Simulation summary

crystal & space group & functional & theoretical band gap [eV] & experiment \\
\hline
ZnS & R3m & HSE06 & 3.38 & ZnS (sphalerite, F-43m): band gap = 3.6 eV \\
InPS$_4$ & I$\bar{4}$, no. 82 & B3LYP & 3.72 & band gap = 3.44 eV \\
Li2Cd5O5 & P3m1 & r²SCAN & 0.00 & - \\
K2NaInSb2 & Cmce & HSE06 & 1.20 & - \\
BaSe$_8$Ti$_4$ & R$\bar{3}$m, no. 166 & r2SCAN+rVV10 & 0.00 & - \\
ZnGaPS & R3m & HSE06 & 2.78 & - \\
Ba$_2$HfO$_4$ & I4/mmm, no. 139 & HSE06 & 4.86 & - \\
In7GaP8 & F-43m & HSE06 & 1.41 & - \\
AlGaLa$_2$O$_6$ & R$\bar{3}$, no. 148 & r²SCAN & 4.75 & - \\
Ce$_6$O$_{12}$Pa & R$\bar{3}$, no. 148 & HSE06 & 0.00 & - \\
LaYTe3 & Cmcm & HSE06 & 0.57 & - \\
CaFeO$_4$ (calcium ferrate(VI)) & I4$_1$/a, no. 88 & HSE06 & 2.93 & - \\
CdCsLuTe$_3$ & Cmcm, no. 63 & HSE06 & 2.25 & - \\
HfV$_2$O$_7$ (hafnium pyrovanadate) & Pa$\bar{3}$, no. 205 & HSE06 & 4.14 & - \\
La2Si3O9 & P63/m & HSE06 & 6.09 & - \\
Mo2TeS3 & P3m1 & HSE06 & 0.68 & - \\